{"compound": "LiVTe2", "space_group": "P6_3/mmc, no. 194", "system": "same cell size and shape as LiNbTe2", "method": "HSE06", "mean NN distance [angstrom]": 2.783, "mean distance between the vanadium site and the 6 closest atoms [angstrom]": 2.722}
{"compound": "Po3TeSe8", "space_group": "P2/m, no. 10", "method": "r²SCAN+D3(BJ)", "Γ-point frequency of the computational cell's topmost phonon branch [cm⁻¹]": 209.2, "mixing energy relative to TeSe2 and PoSe2 in the R-3m structure [meV per atom]": 2.036}
{"compound": "Sc2Si", "space_group": "P6_3/mmc, no. 194", "method": "PBEsol", "calculated energy gap [eV]": 0.0}
{"compound": "ScSb3Se6", "space_group": "R3m, no. 160", "method": "LDA", "remark": "doubtful: it includes the strain energy of another functional's geometry", "E_f [eV atom⁻¹]": -0.6}
{"compound": "Rb2GeF2Cl4", "space_group": "C2/m", "method": "HSE06", "cell length a [angstrom]": 11.79, "lattice parameter b [angstrom]": 7.092, "lattice parameter c [angstrom]": 7.077, "volumetric mass density [g/cm3]": 2.917, "mean NN distance [angstrom]": 2.285, "β (conventional cell) [°]": 125.5}
{"compound": "Mg2NiCu", "space_group": "Fm-3m", "method": "optPBE-vdW", "E_f [eV atom⁻¹]": -0.2}
{"compound": "BaMg4GeSi2", "space_group": "P4/mmm", "method": "PET-OMat-S (machine-learned potential)", "second-order elastic constant C44 [GPa]": 40.56, "VRH Poisson's ratio": 0.195, "longitudinal wave velocity of the polycrystalline aggregate [km s⁻¹]": 5.515, "aggregate shear-wave velocity VS [km s⁻¹]": 3.394, "θD from elastic constants [K]": 390.1}
{"compound": "magnesium germanium nitride", "space_group": "R-3m, no. 166", "system": "under biaxial strain of +1.5% in the (10-10) plane", "method": "N12", "V/N [Å^3/atom]": 9}
{"compound": "zinc blende cadmium(II) sulfide", "system": "uniaxial strain ε = -2% along [001]", "method": "PBEsol", "V/N [Å^3/atom]": 25, "lab value": "unstrained CdS (F-43m): volume 24.81 Å³/atom (diffraction)"}
{"compound": "Ba2ScSbO6", "space_group": "Fm-3m", "method": "SevenNet-l3i5 (machine-learned potential)", "E_f [eV atom⁻¹]": -2.7}
{"compound": "PbZn4Se5", "space_group": "Imm2, no. 44", "method": "HLE17", "electron band mass [m₀]": 0.88}
{"compound": "ordered Ba0.5Sr0.5PtGe3", "space_group": "Amm2, no. 38", "method": "rev-vdW-DF2", "near-Fermi-level density of states (DOS, window half-width ≈ 0.2 eV) [states/eV per atom]": 0.328}
{"compound": "ordered InP0.4As0.6", "space_group": "I-4m2, no. 119", "method": "HSE06", "calculated energy gap [eV]": 0.7, "lab value": "InP0.4As0.6 (alloy, F-43m): band gap 0.79 eV (film, 77 K, photoluminescence)"}
{"compound": "Ba3Ca2As4", "space_group": "C2/m", "method": "PET-MAD-S 1.6 (machine-learned potential)", "wavenumber of the lowest-lying optical phonon at the Brillouin zone centre (negative if imaginary) [cm⁻¹]": 53.66}
{"compound": "B6O", "space_group": "R-3m", "system": "at 6 GPa", "method": "r2SCAN", "wavenumber of the lowest-lying optical phonon at the Brillouin zone centre (negative if imaginary) [cm⁻¹]": 389.1, "average κL at 300 K [W/(m·K)]": 278.8, "phonon thermal conductivity κph in the plane normal to c at 300 K [W/(m·K)]": 306.0, "c-axis component of the lattice thermal conductivity tensor at 300 K [W/(m·K)]": 224.5, "κl,avg (300 K, no isotope scattering) [W/(m·K)]": 322.2}
{"compound": "SrAg2Te2", "space_group": "I4/mmm", "method": "r2SCAN", "wavenumber of the lowest-lying optical phonon at the Brillouin zone centre (negative if imaginary) [cm⁻¹]": 52.06}
{"compound": "ordered BeZn0.5Cd0.5Te2", "space_group": "Pc, no. 7", "method": "WC", "calculated minimum direct energy gap [eV]": 1.843}
{"compound": "PN2Cl5", "space_group": "P1", "method": "r²SCAN+D3(BJ)", "E_f [eV atom⁻¹]": -0.6}
{"compound": "ZnAl2SnSb4", "space_group": "I-42m, no. 121", "method": "PBEsol", "E_f [eV atom⁻¹]": -0.1}
{"compound": "MnNiCu2", "space_group": "I4/mmm, no. 139", "system": "same cell size and shape as MnPtCu2", "method": "HISS", "calculated energy gap [eV]": 0.0}
{"compound": "aluminium niobate", "space_group": "Cmmm, no. 65", "method": "PBEsol", "wavenumber of the lowest-lying optical phonon at the Brillouin zone centre (negative if imaginary) [cm⁻¹]": -48.15, "average electronic part of the relative permittivity": 5.166, "mean long-wavelength refractive index": 2.273}
{"compound": "W4CuGa", "space_group": "I422, no. 97", "method": "LDA", "near-Fermi-level density of states (DOS, window half-width ≈ 0.2 eV) [states/eV per atom]": 0.596}
{"compound": "Cu2SnS3", "space_group": "Imm2", "method": "PBEsol", "V/N [Å^3/atom]": 20, "lab value": "Cu2SnS3 (Cc): volume 20.11 Å³/atom (diffraction)"}
{"compound": "rhombohedral aluminium carbide", "system": "uniaxial strain ε = -3% along [1-100]", "method": "CHGNet 0.3.0 (machine-learned potential)", "strain energy per atom [meV per atom]": 5.404, "uniaxial stress (+ tensile, − compressive) [GPa]": -4.992}
{"compound": "GeBi4Te7", "space_group": "P-3m1, no. 164", "method": "LDA", "calculated minimum direct energy gap [eV]": 0.467, "lab value": "band gap 0.22 eV (0 K)"}
{"compound": "Hf2ZrSnSe8", "space_group": "P3m1, no. 156", "system": "sheared by +3.6% between the [11-20] and [0001] axes", "method": "r²SCAN+D3(BJ)", "wavenumber of the lowest-lying optical phonon at the Brillouin zone centre (negative if imaginary) [cm⁻¹]": 11.82}
{"compound": "Cu2CoBr4", "space_group": "I-42m, no. 121", "method": "r2SCAN", "hole effective mass (harmonic mean over directions) [m₀]": 1.107, "maximum atom-resolved spin moment [Bohr magnetons]": 2.472}
{"compound": "TiNb2Al9", "space_group": "Fmmm, no. 69", "system": "under 2.5 GPa pressure", "method": "PBEsol", "V/N [Å^3/atom]": 15}
{"compound": "Gd3As2Bi", "space_group": "P-3m1", "method": "HISS", "near-Fermi-level density of states (DOS, window half-width ≈ 0.2 eV) [states/eV per atom]": 0.105, "spin polarisation in the vicinity of the Fermi level [%]": 33.22, "maximum atom-resolved spin moment [Bohr magnetons]": 7.065}
{"compound": "nickel disilicide", "space_group": "Fm-3m, no. 225", "system": "under biaxial strain of +1% in the (001) plane", "method": "r2SCAN", "intrinsic resistivity at 300 K [uOhm cm]": 12, "lab value": "unstrained NiSi2 (Fm-3m): resistivity 50 μΩ cm"}
{"compound": "Au2HgSnSeTe3", "space_group": "Cm, no. 8", "method": "AM05", "near-Fermi-level density of states (DOS, window half-width ≈ 0.2 eV) [states/eV per atom]": 0.150}
{"compound": "Ir2RhNi", "space_group": "I-4m2", "method": "PBEsol", "calculated energy gap [eV]": 0.0}